First-principles data

crystal; symmetry; case; theory; remark; result; experiment
ZnFeTe2; P-3m1; -; PBEsol; -; E_form -0.1 eV atom⁻¹; -
Al2GaScLu4O12; #146; -; PBEsol; -; electron effective mass 0.43 m_0; -
Tl5CdLi6; #156; Ge_Tl (site 5 of 5), 1 in 15; PET-OMAD-S (machine-learned potential); -; substitutional energy 0.0 eV; -
Mo2TiSi6; #21; Va_Mo^0, 36-atom cell; PBE; -; electronic DOS in a window of about ±0.4 eV centered on the Fermi energy 0.371 states/eV per atom; -
GST124 (GeSb2Te4); #160; 2D slab, 1 layer; LDA; doubtful; electron affinity 5.0 eV; -
Ge2Sc2S5; #164; -; rev-vdW-DF2; -; volume 21 Å³ per atom; -
L12 Pd3La; #221; -; rev-vdW-DF2; doubtful; electronic DOS in a window of about ±0.2 eV centered on the Fermi energy 0.236 states/eV per atom; -
Cu2SrB2O6; #140; -; PBE; not the ground state; "a 9.113 Å; cell parameter along the c axis 6.862 Å; density 3.874 g/cm3; mean distance to the closest neighbouring atom 1.600 Å; mean nearest-neighbour (NN) distance of strontium for a coordination number of 8 2.679 Å"; "a = 9.001, c = 6.655 Å (diffraction); Cu2SrB2O6 (tetragonal, I-42m): density 4.1 g/cm³"
rubidium graphite (RbC8); #191; (10-10) surface plane, 12.9 Å film; PBE; -; E_vac − E_F 2.8 eV; -
rock-salt HfN; Fm-3m; (001) surface, 13.6 Å film; r2SCAN+SOC; -; calculated band-gap energy 0.0 eV; bulk HfN (Fm-3m): band gap 0 eV (a metal, no gap)
ScAlN2; P3m1; O substituting for N (next to 1 Al and 3 Sc), 1 in 18; MACE-MPA-0 (machine-learned potential); -; substitutional energy -3.0 eV; -
MoWS2Se2; #6; 2D slab, 1 layer; LDA; -; electron affinity 4.3 eV; -
SnHf; -; (11-20) thin film, about 8 Å thick, with Li for the outermost Hf; PBEsol; -; electronic DOS in a window of about ±0.2 eV centered on the Fermi energy 0.666 states/eV per atom; -
Al3MgB8; #191; Pb_Mg, 1 in 4; rSCAN; doubtful: the k-mesh, or the interpolation on it, may be too coarse; electronic DOS in a window of about ±0.4 eV centered on the Fermi energy 0.118 states/eV per atom; -
GaCa; #63; (100) surface plane, 5.9 Å film; PW91; -; electronic DOS in a window of about ±0.2 eV centered on the Fermi energy 0.397 states/eV per atom; -
YAlGe; Cmcm; (010) surface, 15.5 Å film; PBEsol; -; E_vac − E_F 2.6 eV; -